Calculated properties

- orthorhombic GeS: r2SCAN meta-GGA (remark: doubtful: it includes the strain energy of another functional's geometry) ΔE relative to the B1 phase -98.50 meV/atom
- FePt (Pm-3m): DFT (PBEsol) (remark: not the ground state) magnetic moment 1.70 μB/atom; vs measured: FePt (P4/mmm): saturation moment per atom = 1.7 μB (magnetization)
- orthorhombic SnO (Cmc2_1, #36), at 1 GPa: PBE+D3(BJ) atomic volume 16.9 Å³ per atom; vs measured: SnO (Cmc21) at ambient pressure: volume = 19.88 Å³/atom (diffraction)
- Al3PAsSb (P3m1): DFT (PBE) cell parameter a 4.113 Å, unit-cell parameter c 10.11 Å, density ρ 3.459 g/cm3, average nearest-neighbor distance ⟨dNN⟩ 2.473 Å
- 3C-SiC: GFN1-xTB (tight binding) structural energy difference relative to the P3m1 form -18.95 meV/atom
- monoclinic Ru2GeSi (P2_1, #4), uniaxial strain ε = +1.5% along [010]: DFT (PBE) strain energy 1.473 meV/atom, axial stress under uniaxial loading (tensile positive) 2.215 GPa
- monoclinic Sn2GeSiO8 (C2/m, #12): PET-MAD-S 1.6 (machine-learned potential) (remark: without LO-TO splitting) highest-frequency Γ mode without LO–TO splitting 828 1/cm
- monoclinic GeSiO4 (P2, #3), uniaxial strain ε = -0.5% along [001]: mBJ electron effective mass 0.63 mₑ